LC-ωPBE predicts that orthorhombic BaTiO3 has a computed maximum gap around the Fermi energy of 9.351 eV and a computed gap between the highest occupied and lowest unoccupied levels of 9.351 eV. In the lab, BaTiO3 (tetragonal, P4mm) shows a band gap of 3.3 eV. WC predicts that a Bi(Ga) center in hexagonal GaP (Bi doping level: 6.25%) has a computed maximum gap around the Fermi energy of 0.597 eV and a computed gap between the highest occupied and lowest unoccupied levels of 0.597 eV. In experiments on GaP (P63mc), the band gap is 2.19 eV (nanostructure, film, 10 K, photoluminescence excitation). HSE06 hybrid DFT gives an As(Zn) center in ilmenite ZnSnO3 (1 in every 8 substituted) a computed maximum gap around the Fermi energy of 2.262 eV and a computed gap between the highest occupied and lowest unoccupied levels of 0.000 eV. When undoped ZnSnO3 (R-3) is measured, the optical gap is 3.7 eV (at an unstated temperature, by optical absorption). r2SCAN+rVV10 predicts that As substituting for Ge (site 2 of 2) in SnGe2Si5 [Pmm2] (1 in 8) has a computed maximum gap around the Fermi energy of 0.310 eV and a computed gap between the highest occupied and lowest unoccupied levels of 0.000 eV. r2SCAN+D3(BJ)-ATM gives a Ga(Ge) center in Ge1 O4 Zn2 [R-3, No. 148] (1 in every 6 substituted) a computed maximum gap around the Fermi energy of 2.579 eV and a computed gap between the highest occupied and lowest unoccupied levels of 0.000 eV. In the lab, undoped Ge1 O4 Zn2 (R-3) shows a band gap of 4.68 eV. HSE06 hybrid DFT predicts that Pd1 Rb2 S1 Se1 [Imm2, No. 44] has a computed maximum gap around the Fermi energy of 2.067 eV and a computed gap between the highest occupied and lowest unoccupied levels of 2.067 eV. HISS predicts that As1 Li2 Na1 O4 [Pmn21, No. 31] has a computed maximum gap around the Fermi energy of 7.376 eV and a computed gap between the highest occupied and lowest unoccupied levels of 7.376 eV. MS0 predicts that Ge substituting for Bi (site 2 of 2) in rhombohedral BaBiO3 [R-3] (1 in 6) has a computed maximum gap around the Fermi energy of 0.813 eV and a computed gap between the highest occupied and lowest unoccupied levels of 0.000 eV.